DFT results

DD-r2SCANH gives Cd2Zn3S2Te3 [R3m] (at 0.5 GPa) a calculated E_g^dir of 1.238 eV.
DFT-LDA gives TiNbC2 [R-3m] a V/N of 10.4 Å3/atom.
DFT-LDA gives Ga3AlAs2Sb2 [Pmm2] a VRH shear modulus G of 37.88 GPa, a VRH Young's modulus of 94.82 GPa, a Hill-averaged Poisson ratio of 0.252, a hardness (Vickers, empirical estimate) of 5.720 GPa, a polycrystalline longitudinal sound velocity of 4.674 km/s and a shear sound speed (polycrystalline) of 2.693 km/s.
DFT-LDA gives Ag2Au3Zn [P4/mmm] a mean density of states in a window of roughly ±0.2 eV centred on E_F of 0.263 states/eV per atom.
r2SCAN meta-GGA predicts that Rb2ThPbSeS3 [Pm] has a lowest zone-center optical phonon frequency (negative if imaginary) of 38.21 1/cm, a mean electronic dielectric constant ε_∞ of 5.106 and a directionally averaged long-wavelength refractive index of 2.260.
PET-MAD-S 1.6 (machine-learned potential) gives KAgH3 [I4/mmm] a single-crystal elastic constant C11 of 57.58 GPa, a single-crystal elastic constant C12 of 9.64 GPa, a single-crystal elastic constant C13 of 6.14 GPa, a single-crystal elastic constant C33 of 51.08 GPa, a single-crystal elastic constant C44 of 24.11 GPa and a frequency of the highest optical mode at Γ in the computed cell of 1519 1/cm.
HSE06 hybrid DFT gives Cd2MnS3 [P63mc] (+1% biaxial strain in the (11-20) plane) (remark: not the ground state) a lattice parameter a of 4.144 Å, a cell parameter along the c axis of 20.21 Å, a mass density of 4.197 g/cm³, an average nearest-neighbor distance of 2.505 Å, a minimum distance from Cd to its nearest neighbors of 2.542 Å and a longest Cd bond length in the first coordination shell of 2.562 Å.
r2SCAN meta-GGA predicts that NbNiSi [I4/mmm] has an intrinsic resistivity at 300 K of 27.8 micro-ohm cm.
r2SCAN meta-GGA gives AlSb2O4Br [P4/mmm] an E_onset (α = 10 μm⁻¹) of 3.318 eV, a reflectivity at 589 nm of 20.03 %, a RI at 589 nm of 2.620, an imaginary part of the refractive index at 589 nm of 0.021, a RI at 193 nm of 1.762 and an imaginary part of the refractive index at 193 nm of 2.054.
r2SCAN meta-GGA gives SrInN [P4/nmm] a lattice parameter a of 3.885 Å, a cell parameter along the c axis of 8.289 Å, a mass density of 5.746 g/cm³ and an average nearest-neighbor distance of 2.229 Å.
DFT-LDA gives lonsdaleite Ge (+1.5% shear strain between [0001] and [11-20]) (remark: without LO-TO splitting) a maximum zone-center phonon frequency (no LO-TO splitting) of 291 1/cm. When unstrained Ge (4-layer polytype, P63/mmc) is measured, the highest zone-centre phonon is 299 cm⁻¹ (powder, Raman).
DFT (PBEsol) predicts that Cs2Au6Se3S [Cm] (on the lattice of Fr2Au6Se3S) has a lowest zone-center optical phonon frequency (negative if imaginary) of 15.54 1/cm, a mean electronic dielectric constant ε_∞ of 6.279 and a directionally averaged long-wavelength refractive index of 2.506.
DFT (PBEsol) predicts that Ga2Y3N5 [R3m] (remark: without LO-TO splitting) has a maximum zone-center phonon frequency (no LO-TO splitting) of 684 1/cm.
r2SCAN meta-GGA gives MoNiAu2 [P4mm] a V/N of 15.1 Å3/atom.
PET-OMat-S (machine-learned potential) predicts that Sc3In3SnGe2Al3 [P-1] has a ΔH_f of -0.32 eV per atom.
BEEF-vdW gives ScTiP2 [R-3m] (at 5 GPa) a V/N of 16.3 Å3/atom.
HSE06 hybrid DFT predicts that HfTi3Mo2Pt2 [I4mm] has a lowest zone-center optical phonon frequency (negative if imaginary) of 65.83 1/cm.
DFT (PBEsol) predicts that Rb2AuI [Cmcm] (remark: without LO-TO splitting) has a maximum zone-center phonon frequency (no LO-TO splitting) of 101 1/cm.
HSE06 hybrid DFT gives KCrO2 [Cmcm] a ΔH_f of -2.02 eV per atom.
PBEsol+D3 predicts that GaB2N2P [I-4m2] (+1.2% biaxial strain in the (001) plane) has a V/N of 9.7 Å3/atom.
HSE06 hybrid DFT predicts that ZnHfN2 [P3m1] (at 10 GPa) has a calculated E_g^dir of 4.147 eV.
CHGNet 0.3.0 (machine-learned potential) predicts that RuIrO4 [Cmmm] has a lowest zone-center optical phonon frequency (negative if imaginary) of -71.17 1/cm.
r2SCAN+rVV10 predicts that Ga2Al5P4Sb3 [R3m] has a ΔH_f of -0.40 eV per atom.
r2SCAN+rVV10 predicts that AuCu2Al [Pmmm] (on the lattice of AuCu2Zn) has a mean density of states in a window of roughly ±0.2 eV centred on E_F of 0.281 states/eV per atom and an average band velocity magnitude at E_F of 10.19 10⁵ m/s.